Calculated properties

C5H10F6N2O4S2 in P2_1/c by HSE06+D3(BJ) → calculated E_gap 7.61 eV
calcium metatantalate in P4/mmm, same cell size and shape as SrTa2O6 by DFT-HSE06 → calculated E_gap 3.48 eV [lab value: unstrained CaTa2O6 (phase not stated): band gap 4.0 eV]
intermetallic PtAg3 in Pm-3m, at 4 gigapascals by DFT-PBEsol → calculated E_gap 0.00 eV
CuAlOSe in P4/nmm, at 0.5 gigapascals by HSE03 → calculated E_gap 0.00 eV
L12 FePd3 in Pm-3m by DFT-HSE06 → calculated E_gap 0.00 eV [lab value: band gap 0 eV (a metal, no gap)]
ordered AlP0.5As0.5 in Pmn2_1 by DD-r²SCANH → calculated E_gap 2.54 eV
rock-salt indium antimonide in Fm-3m by HSEsol → calculated E_gap 0.00 eV [lab value: InSb (sphalerite, F-43m): band gap 0.17 eV (300 K, direct)]
vanadium gallium sulfide (V2GaS4) in I4_1/amd, +2% [110] uniaxial strain by DFT-HSE06 (remark: doubtful: the run may have ended in a false, metastable or unconverged electronic or spin state) → calculated E_gap 0.00 eV
silver thallium oxide (AgTlO2) in R-3m, +3.6% (11-20) biaxial strain, out-of-plane dimension fixed by SCAN+rVV10 → calculated E_gap 0.00 eV
actinium cadmium bismuth oxide (AcCd2BiO6) in R3, -3.6% (0001) biaxial strain, out-of-plane dimension fixed by HSEsol → calculated E_gap 2.39 eV
silver phosphide (Ag3P11) in Cm, -4.5% (001) biaxial strain by WC → calculated E_gap 0.58 eV
Ag2ZnSiSe2Te2 in C2 by DFT (LDA) → calculated E_gap 0.17 eV
potassium aluminum telluride (KAlTe2) in P4_2/m, +3% (001) biaxial strain, out-of-plane dimension fixed by DFT-r2SCAN → calculated E_gap 2.36 eV
Ga4BP5 in R3m by DFT-PBEsol → calculated E_gap 0.66 eV
calcium magnesium molybdenum nitride (CaMgMo2N6) in P1, -2% (010) biaxial strain by DFT-PBEsol (remark: doubtful: it relaxed to a cell whose proportions differ from the given one's by over 8%) → calculated E_gap 0.23 eV
barium cadmium copper phosphide (BaCdCu2P2) in P-3m1 by HSE03 → calculated E_gap 0.00 eV
niobium molybdenum oxide (NbMoO5) in P4/nmm by DFT-r2SCAN (remark: doubtful: a missing or small moment may come from starting with too little spin, or none) → calculated E_gap 0.00 eV
chromium copper zinc nitride (CrCu2ZnN) in P4/mmm, -4.5% (001) biaxial strain, out-of-plane dimension fixed by DFT-PBEsol → calculated E_gap 0.00 eV
intermetallic Hf4Mo3 in R-3m, same cell size and shape as Nb4Mo3 by SCAN+rVV10 → calculated E_gap 0.00 eV
tungsten in Im-3m, -2.25% [111] uniaxial strain by WC → calculated E_gap 0.00 eV [lab value: unstrained W (Im-3m): band gap 0 eV (a metal, no gap)]
TePCl in P3m1 by DD-PBE0 → calculated E_gap 1.40 eV
tin sulfide (SnS3) in P2_1/m, at 1.5 gigapascals by GW (G0W0 from HSE06) → calculated E_gap 0.79 eV
intermetallic Cr8Co in I4/mmm, +4.5% (001) biaxial strain by PBEsol+DMFT → calculated E_gap 0.00 eV
intermetallic HfMnAu6 in C2/m, +3.6% [010] uniaxial strain, lateral dimensions fixed by HISS → calculated E_gap 0.00 eV
intermetallic RhNiZnGa in F-43m, +3.6% (110) biaxial strain, out-of-plane dimension fixed by DFT-PBEsol → calculated E_gap 0.00 eV
chalcopyrite-type CuPN2, -2.4% (001) biaxial strain by DFT-HSE06 → calculated E_gap 3.42 eV
Hf3Mo2C2N3 in R3m by DFT-HSE06 → calculated E_gap 0.00 eV
CaMg2CdTe3Se in P1 by DFT-r2SCAN → calculated E_gap 1.29 eV
Na2TlPO4 in I-42m by DFT-HSE06 → calculated E_gap 4.77 eV
MgLa3Ce3Sn in P-4m2, +2% biaxial strain in the (110) plane by DFT-PBEsol → calculated E_gap 0.00 eV
tungsten molybdenum chromium nitride (W2Mo2CrN5) in P3m1, P3m1 site ordering, fraction of unlike pairs = 4% by PBEsol+DMFT → calculated E_gap 0.00 eV
hexagonal niobium diboride, +4.5% [11-20]/[0001] shear strain by DFT-HSE06 → calculated E_gap 0.00 eV [lab value: unstrained NbB2 (P6/mmm): band gap 0 eV (a metal, no gap)]